Calculated properties

LaSe₂I₂ (No. 2); r2SCAN+rVV10 shifted to the HSE06 gap; static index of refraction (electronic only) 2.26; optical permittivity ε_opt 5.09; refractive index at 589 nm 2.77; optical anisotropy Δn in the long-wavelength limit 0.340; birefringence at 589 nm 1.065; absorption threshold for vertical transitions at α = 1 μm⁻¹ 2.06 eV
SrGeOS (No. 57); r2SCAN + spin-orbit coupling; spin-splitting energy ΔE (VB) 0.00 meV; valence-band spin-splitting strength α_v 0.00 eV Å; conduction band spin-splitting energy 0.00 meV; spin-splitting coefficient α_CB 0.00 eV Å
La4Pt2Ag5 (P2/m); r2SCAN meta-GGA; stiffness coefficient c46 2.1 GPa
LaPtP (No. 187); r2SCAN meta-GGA; volume-specific absorption cross-section σ_abs/V of a small sphere in H₂O (400–700 nm) 13 μm²/μm³; volume-specific absorption cross-section σ_abs/V of a small sphere in H₂O (700–1350 nm) 3.1 μm²/μm³
CsUNb₂O₈ (No. 164); r2SCAN+U; electron effective mass 1.90 m_e
C₁₂H₁₂Cu₂O₄S₄ (No. 14); r2SCAN+rVV10 shifted to the HSE06 gap; absorption threshold for vertical transitions at α = 1 μm⁻¹ 2.96 eV; calculated absorption onset relative to the band gap 0.09 eV; absorption threshold for vertical transitions at α = 10 μm⁻¹ 3.80 eV; optical absorption coefficient for vertical transitions at a wavelength of 589 nm 0.00 per μm; limiting efficiency of a 0.5-micrometre-thick solar cell based on the direct absorption spectrum 3.8 %
Ga₂BiAs (No. 160); r2SCAN+rVV10; D(E_F) 0.065 per eV per atom
CsNaPuBr6 (P-31c); r2SCAN+rVV10; E_hull 53 meV/atom; E_coh per atom 3.35 eV atom⁻¹; crystallographic density D_x 3.97 g/cm3; energy of formation including the spin-orbit interaction -1.750 eV atom⁻¹
NbV₂Pd₉ (No. 123); r2SCAN meta-GGA; net magnetic moment μ 0.30 μB per atom
YRu₂B₂ (No. 139); r2SCAN meta-GGA; V/N 14.7 Å³ per atom
FeZn₆ (No. 225); r2SCAN meta-GGA; formation energy 0.01 eV atom⁻¹
Bi₄SeS₅ (No. 12); r2SCAN+rVV10; density-of-states mass of conduction electrons 0.50 m_e; effective density of states in the conduction band at room temperature 8.9e+18 cm⁻³; energy of the next conduction band above the lowest one 0.32 eV; effective mass (holes) 1.0 m_e; hole density-of-states effective mass 1.6 m_e; effective density of states in the valence band at room temperature 5.3e+19 cm⁻³
RaPtPoO₆ (No. 149); HSE06 hybrid DFT; calculated bandgap 2.28 eV
C5H11N2O5P (P-1); r2SCAN+rVV10; V/N 8.9 Å³ per atom; vs measured: volume = 9.31 Å³/atom (120 K, diffraction)
LaThN₂ (No. 166); r2SCAN meta-GGA; formation energy -1.70 eV atom⁻¹
BaLa₄Cr₄TiO₁₅ (No. 15); r2SCAN+U; Ba 5p PDOS per atom integrated over occupied states 5.8; occupied Ba 5p band centre relative to the VBM -11.10 eV; La 5d PDOS per atom integrated over occupied states 1.1; occupied La 5d band centre relative to the VBM -3.56 eV; La 4f PDOS per atom integrated over occupied states 0.2; occupied La 4f band centre relative to the VBM -2.59 eV
Cs₃Rb₂AuBi₂ (No. 166); r2SCAN+rVV10; V/N 43.7 Å³ per atom
CuCo2F6 (P42/mnm); r2SCAN+U shifted to the HSE06 gap; refractive index for 589 nm light polarised normal to the c axis 1.59; real part of the refractive index for E ∥ c at 589 nm 1.62
RbCdMnBr₅ (No. 15); r2SCAN+U+rVV10 shifted to the HSE06 gap; real part of the refractive index at 589 nm with the electric field 11° off the a axis 1.85; b-axis refractive index at 589 nm 1.87; refractive index at 589 nm at 11° to the c axis 1.90
RbCuZrTe₃ (No. 11); r2SCAN+rVV10; E_hull 0.0 meV/atom; E_coh per atom 4.02 eV atom⁻¹; crystallographic density D_x 5.53 g/cm3; energy of formation including the spin-orbit interaction -0.940 eV atom⁻¹
Sr₂Ni₄Ga₃ (No. 64); r2SCAN meta-GGA; average partial charge on strontium by Bader partitioning 1.25 e; average partial charge on nickel by Bader partitioning -0.52 e; average partial charge on gallium by Bader partitioning -0.14 e
Pt₂ZnGa₄ (No. 166); r2SCAN meta-GGA; interband contribution to ε_2 at 3 eV 12; interband contribution to ε_2 at 5 eV 5.7
BaRhNp₂S₄ (No. 63); r2SCAN meta-GGA; net magnetic moment μ 0.00 μB per atom
Ti₃Ni₂Pt (No. 10); r2SCAN meta-GGA; V/N 14.1 Å³ per atom